r2SCAN run on orthorhombic BaAl₂O₄ (#46) finished: atomic volume = 14.5 Å3/atom [experiment: BaAl2O4 (P6322): volume = 14.82 Å³/atom (diffraction)]
r2SCAN run on AgZrF6 (I4/mmm) finished: atomic volume = 18.9 Å3/atom
PBE run on cubic V₆SnSi (#200) finished: atomic volume = 14.1 Å3/atom
r2SCAN run on cubic Ta₂CrRh (#225) finished: atomic volume = 15.3 Å3/atom
r²SCAN+U run on tetragonal NiWO₄ (#113) finished: atomic volume = 10.8 Å3/atom [experiment: NiWO4 (P2/c): volume = 10.65 Å³/atom (diffraction)]
r²SCAN+rVV10 run on hexagonal NaMn₂CrO₆ (#193) finished: atomic volume = 11.9 Å3/atom
r2SCAN run on tetragonal CsLiMgI₄ (#82) finished: atomic volume = 46.7 Å3/atom
r2SCAN run on orthorhombic Sc₂IrPt₂Ge₂ (#55), no spin finished: atomic volume = 16.6 Å3/atom
r²SCAN+U run on KCuMn2O6 (C2/m) finished: atomic volume = 13.7 Å3/atom
r²SCAN+U run on cubic CsNiI₃ (#221) finished: atomic volume = 36.2 Å3/atom [experiment: CsNiI3 (P63/mmc): volume = 36.41 Å³/atom (100 K, diffraction)]
PBE run on tetragonal LaIrAl₂Si (#107) finished: atomic volume = 19.5 Å3/atom
r2SCAN run on Ca3Mn2FeGe3 (Pmmn) finished: atomic volume = 20.9 Å3/atom
r2SCAN run on tetragonal Na₂MgZnN₂ (#115) finished: atomic volume = 12.9 Å3/atom
r2SCAN run on ThMg2 (I4/mmm) finished: atomic volume = 26.4 Å3/atom [experiment: ThMg2 (Fd-3m): volume = 26.23 Å³/atom (diffraction)]
PBE run on Be2BO2N (P3m1) finished: atomic volume = 6.6 Å3/atom
r²SCAN+rVV10 run on K2BaI4 (Pbam) finished: atomic volume = 46.5 Å3/atom